First-principles data

r2SCAN+rVV10 predicts that orthorhombic Pt3Rb2Se4 [Fmmm, no. 69] has a mean atomic volume of 26.6 Å3/atom.
r2SCAN+U gives triclinic CsCoSe2O8 [P-1, no. 2] a mean atomic volume of 16.4 Å3/atom.
DFT (r2SCAN) gives tetragonal Al8CuSc2 [P4/mmm, no. 123] a mean atomic volume of 16.7 Å3/atom.
Experiment gives In2Li3Na3F12 (Ia-3d) a volume of 12.78 Å³/atom (diffraction). DFT (r2SCAN) predicts that cubic In2Li3Na3F12 [Ia-3d, no. 230] has a mean atomic volume of 12.5 Å3/atom.
DFT (r2SCAN) predicts that monoclinic Tc2Ce2Si2C [C2/m, no. 12] has a mean atomic volume of 18.4 Å3/atom.
r2SCAN+rVV10 predicts that rhombohedral BiFeLa3 [R3m, no. 160] has a mean atomic volume of 28.7 Å3/atom.
DFT (r2SCAN) predicts that monoclinic Pb2MgB2O6 [C2/m, no. 12] has a mean atomic volume of 11.8 Å3/atom.
DFT (r2SCAN) predicts that EuThSi2O7 [C2] has a mean atomic volume of 14.5 Å3/atom.
DFT (r2SCAN) gives orthorhombic PdY4Ge8 [Pmm2, no. 25] a mean atomic volume of 20.8 Å3/atom.
DFT (r2SCAN) predicts that tetragonal FeMnCr6 [P4/mmm, no. 123] has a mean atomic volume of 12.8 Å3/atom.
DFT (r2SCAN) predicts that TiPdZn2 [F-43m] has a mean atomic volume of 14.5 Å3/atom.
DFT (r2SCAN) gives orthorhombic AuCu3Pd2 [Cmmm, no. 65] a mean atomic volume of 13.6 Å3/atom.